Calculated properties

* chalcopyrite zinc tin arsenide: HSE06, corrected for spin-orbit coupling formation energy per atom -0.25 eV/atom; vs observed: formation enthalpy = -58.6 kJ/mol, or -0.152 eV/atom
* orthorhombic Ba$_{2}$YInSe$_{5}$ in #36, geometry from r2SCAN plus rVV10 nonlocal correlation: PBE0 theoretical band gap E$_{g}$ 2.69 eV; vs observed: band gap = 2.31 eV (powder, diffuse reflectance)
* pyrite-type platinum diantimonide: OFR2 theoretical band gap E$_{g}$ 0.00 eV; vs observed: band gap = 0.11 eV (10 K)
* zincblende mercury telluride: HSE06 cell volume per atom 35.4 Å^3/atom; vs observed: volume = 33.70 Å³/atom (diffraction)
* Mn3Si in Fm-3m: HSE06+D3 cell volume per atom 14.0 Å^3/atom; vs observed: volume = 11.67 Å³/atom (diffraction)
* AlB2-type vanadium diboride: HSE06 unit-cell parameter a 2.976 Å, lattice parameter c 2.979 Å; vs observed: a = 2.998, c = 3.056 Å (C32, V-rich)
* cubic Cu$_{3}$CdTi$_{4}$O$_{12}$ in #204: r²SCAN+U (remark: in its own antiferromagnetic order) net magnetization 0.00 μB/atom
* defect chalcopyrite CdGa2S4 in I-4: r²SCAN+rVV10 theoretical band gap E$_{g}$ 2.76 eV; vs observed: band gap = 3.44 eV (298 K, direct; nature of gap disputed, absorption)